Formula, Space group, System, Theory, Result, expt.
sphalerite SeZn(100) surface, -, -, r2SCAN, surface formation energy 0.60 J m⁻², "SeZn (F-43m): surface energy 0.6 J/m² ((110) face, fracture energy, fracture experiments)"
B₃LaO₆, "R3, No. 146", -, r2SCAN, ρ 5.08 g/cc; energy above the convex hull of competing phases 27 meV atom⁻¹; cohesive energy of the solid 6.91 eV per atom, "B3LaO6 (monoclinic, C2/c): density 4.18 g/cm³ (single crystal)"
Mn₂TaV(211) surface, "Fm3̄m, No. 225", without spin polarization, r2SCAN, E_vac − EF 3.90 eV, -
CrTaO4, Cmmm, -, r2SCAN+U, bulk modulus B 237 GPa, "CrTaO4 (alloy, P42/mnm): bulk modulus 181 GPa"
CuInMgTe₃, "Cm, No. 8", -, "derived from AMSET without the carriers' screening of phonons (r2SCAN's bands fitted to HSE06's, with spin-orbit coupling), and from the phonons' Boltzmann equation (r2SCAN+rVV10)", "dimensionless figure of merit at 600 K, optimized over hole concentration, with the phonon thermal conductivity scaled from 300 K 0.29", -
Ga₄HfSe₆, "R3̄m, No. 166", -, r2SCAN+D4, heat of formation -0.92 eV per atom, -
Al3V8(BO3)11, R32, -, r2SCAN, bulk modulus B 210 GPa, -
Cs5NiO2(O2)2, P-1, -, Boltzmann equation in r2SCAN+U, mean phonon Γ/ω at room temperature (r2SCAN+U BTE) 10.04 %, -
Mo19Si5, Pmmm, spin-orbit: if heavy, r2SCAN with the coupling to phonons, Sommerfeld constant from r2SCAN with any spin-orbit coupling correction included 43.43 mJ/(mol K²), -
BiNSe₂Th(001) surface, "P4/nmm, No. 129", -, r2SCAN, surface formation energy 0.14 J m⁻², -
CaO₄W, "I4₁/a, No. 88", -, HSE06, BTE-calculated κ_latt in the direction of easiest heat flow at room temperature (DFT-HSE06) 2.41 W/(m K), -
Ge₄Te₅, "P3̄m1, No. 164", -, r2SCAN, bulk modulus B 24 GPa, -
O₇Ti₂Tl₂, "C2/m, No. 12", -, r2SCAN, ρ 6.37 g/cc; energy above the convex hull of competing phases 61 meV atom⁻¹; cohesive energy of the solid 5.16 eV per atom, -
HfMg₆N₂(0001) surface, "P3̄m1, No. 164", -, r2SCAN, E_vac − EF 3.93 eV, -
thortveitite-type Lu₂O₇Si₂, -, -, "r2SCAN, at 300 K with vibrations", vibrationally corrected r²SCAN volume at room temperature 12.61 Å^3/atom, "volume 12.51 Å³/atom (293 K, diffraction)"
GaAl(H₂S)BrCl₅·H₂O, "P1, No. 1", gap: G0W0, "the Bethe-Salpeter equation (on r2SCAN's bands, from G0W0's gap)", calculated excitation energy of the lowest bright exciton (using the G0W0 quasiparticle gap) 6.22 eV, -